DFT results

According to HSE06, diamond cubic silicon has a theoretical band gap of 1.2 eV. Measurements on it find a band gap of 1.17 eV (diamond cubic, 0 K, literature experimental gap versus temperature). According to GGA-PBE, the (001) surface of Fe2Co3 (space group I4/mmm) (21.3 Å film) has a theoretical band gap of 0.0 eV. At the GGA-PBEsol level, the (110) surface of LaIrP (space group I4₁md) (5.8 Å slab) shows a theoretical band gap of 0.0 eV. Experiment gives bulk LaIrP (I41md) a band gap of 0 eV (a metal, no gap). At the GGA-PBEsol level, a sheet of WVSe3S shows a theoretical band gap of 0.0 eV. At the GGA-PBEsol level, the (11-20) surface of CdZnSe2 (space group P3m1) (6.2 Å film) shows a theoretical band gap of 1.9 eV. Experiment gives bulk CdZnSe2 (alloy, F-43m) a band gap of 2.1 eV (experimental value quoted from Adachi's 2009 compilation). At the rVV10 level, the (100) surface of PtNiSi₂ (space group Pmn2₁) (3.5 Å slab) shows a theoretical band gap of 0.0 eV. At the PBE+D3(BJ) level, Se2S (space group P1) shows a theoretical band gap of 1.0 eV. At the GGA-PBE level, the (11-20) surface of LaScH₄ (space group R-3m) (3.7 Å slab) shows a theoretical band gap of 0.0 eV. At the HSE06@PBE level, the (11-20) surface of ordered Cd₀.₅Mg₀.₅S (space group P3m1) (8.2 Å slab) shows a theoretical band gap of 3.5 eV. According to mBJ, ordered AlTa₀.₅Nb₀.₅O₄ (space group Cmmm) has a theoretical band gap of 2.7 eV. According to HSE06, the (110) surface of chalcopyrite magnesium germanium arsenide (10.6 Å slab) has a theoretical band gap of 1.5 eV. According to HSE06@PBE, the (001) surface of alpha-magnesium hydride (15.0 Å slab) has a theoretical band gap of 4.5 eV.